Computed values

When YMnPb [#194] is calculated with PBEsol+SOC, the N(E) within ~0.2 eV of EF is 1.192 states/eV per atom, the maximum local spin moment is 3.551 μB and the maximum absolute site-resolved orbital moment m_orb is 0.059 μB.
We ran r2SCAN on AuCu₅Sn₂ [#139] and found that its N(E) within ~0.2 eV of EF is 0.294 states/eV per atom.
We ran PBEsol on CaCuRuGe₂ [#119] and found that its N(E) within ~0.2 eV of EF is 0.580 states/eV per atom, its Hill-averaged shear modulus GH is 44.40 GPa, its VRH-averaged elastic modulus E is 116.2 GPa, its C11 is 147.8 GPa, its C12 is 60.96 GPa and its C13 is 86.20 GPa.
When Zn₅AgSi [#123] is calculated with r2SCAN, the N(E) within ~0.2 eV of EF is 0.220 states/eV per atom.
We ran r2SCAN+rVV10+SOC on Pb₃CGe₂ [#119] and found that its N(E) within ~0.2 eV of EF is 0.205 states/eV per atom.
We ran PBEsol on TiRh₂Ge₂ [#139] and found that its N(E) within ~0.2 eV of EF is 0.573 states/eV per atom, its Hill-averaged shear modulus GH is 40.97 GPa, its VRH-averaged elastic modulus E is 113.9 GPa, its C11 is 224.5 GPa, its C12 is 148.7 GPa and its C13 is 127.8 GPa.
When ZrZn2Ge [P4/mmm] is calculated with SCAN+rVV10, the N(E) within ~0.2 eV of EF is 0.278 states/eV per atom and the avg. Fermi velocity vF is 8.184 10⁵ m/s.
We ran r2SCAN+SOC on Ti₅Pt₃ [#115] and found that its N(E) within ~0.2 eV of EF is 0.702 states/eV per atom.
When cobalt distannide [#225] (+1% biaxial strain in the (001) plane) is calculated with optB88-vdW, the N(E) within ~0.2 eV of EF is 0.681 states/eV per atom, the avg. Fermi velocity vF is 4.783 10⁵ m/s, the ΔE vs. the undeformed cell is 2.020 meV per atom and the half-trace of the in-plane stress tensor (compression negative) is 1.446 GPa.
When CoNiAl₂ [#123] (on the lattice of CoNiZn2) is calculated with r2SCAN, the N(E) within ~0.2 eV of EF is 0.248 states/eV per atom, the avg. Fermi velocity vF is 8.028 10⁵ m/s, the spin polarization P close to the Fermi level is 33.76 % and the maximum local spin moment is 0.961 μB.
When Sc₂CuIn [#123] (at 1 GPa) is calculated with revTPSS, the N(E) within ~0.2 eV of EF is 0.794 states/eV per atom and the avg. Fermi velocity vF is 3.106 10⁵ m/s.
When CdLa2N2 [I4/mmm] is calculated with HSE06, the N(E) within ~0.2 eV of EF is 0.222 states/eV per atom.
We ran HSE03 on W₂VSi₂Ge [#65] and found that its N(E) within ~0.2 eV of EF is 0.552 states/eV per atom.
When copper [#225] (+2% uniaxial strain along [001], other dimensions held) is calculated with r2SCAN, the N(E) within ~0.2 eV of EF is 0.288 states/eV per atom, the avg. Fermi velocity vF is 11.35 10⁵ m/s, the polarization-averaged intraband plasma energy is 9.188 eV, the ab-plane unscreened plasma frequency is 9.186 eV, the c-axis unscreened plasma energy is 9.192 eV and the ρ0λ averaged over transport directions is 6.653 10⁻¹⁶ Ω m². When unstrained Cu (Fm-3m) is measured, the plasma energy is 8.8 eV (Drude fit to optical data) and the plasma energy is 9.3 eV (optical constants).
When Y2IrCuC [P4/mmm] is calculated with MS0, the N(E) within ~0.2 eV of EF is 0.286 states/eV per atom.
When tungsten phosphide [#187] is calculated with LDA, the N(E) within ~0.2 eV of EF is 0.396 states/eV per atom and the avg. Fermi velocity vF is 6.634 10⁵ m/s.
We ran PBEsol on NbAu₂ [#191] and found that its N(E) within ~0.2 eV of EF is 0.315 states/eV per atom, its avg. Fermi velocity vF is 6.230 10⁵ m/s, its polarization-averaged intraband plasma energy is 4.723 eV, its ab-plane unscreened plasma frequency is 3.120 eV, its c-axis unscreened plasma energy is 6.889 eV and its ρ0λ averaged over transport directions is 16.24 10⁻¹⁶ Ω m².
When TiAlC₂ [#123] (on the lattice of HfAlC2) is calculated with r2SCAN-L, the N(E) within ~0.2 eV of EF is 0.588 states/eV per atom and the avg. Fermi velocity vF is 4.056 10⁵ m/s.
We ran PBEsol+SOC on La₂FeSn [#160] (remark: not the ground state) and found that its N(E) within ~0.2 eV of EF is 1.625 states/eV per atom, its maximum local spin moment is 2.158 μB and its maximum absolute site-resolved orbital moment m_orb is 0.136 μB.
We ran GFN1-xTB (tight binding) on alpha-germanium (at 2 GPa) and found that its N(E) within ~0.2 eV of EF is 0.029 states/eV per atom.
We ran LAK on Ca₂Au₃Si [#25] and found that its N(E) within ~0.2 eV of EF is 0.327 states/eV per atom.
When Ta2Ni2Sn [Cmmm] is calculated with PBEsol, the N(E) within ~0.2 eV of EF is 0.635 states/eV per atom, the Hill-averaged shear modulus GH is 75.83 GPa, the VRH-averaged elastic modulus E is 200.3 GPa, the νH is 0.321, the polycrystalline longitudinal elastic wave velocity vl is 4.691 km s⁻¹ and the speed of sound (shear waves, polycrystal) is 2.408 km s⁻¹.
When NiBi₂ [#12] (at 1 GPa) is calculated with PBEsol, the N(E) within ~0.2 eV of EF is 0.445 states/eV per atom.
When CaF2-type nickel disilicide is calculated with r2SCAN+rVV10, the N(E) within ~0.2 eV of EF is 0.274 states/eV per atom, the avg. Fermi velocity vF is 6.595 10⁵ m/s, the polarization-averaged intraband plasma energy is 5.317 eV and the ρ0λ averaged over transport directions is 13.91 10⁻¹⁶ Ω m². Experimentally, it has a plasma energy of 4.6 eV (Drude fit to optical constants).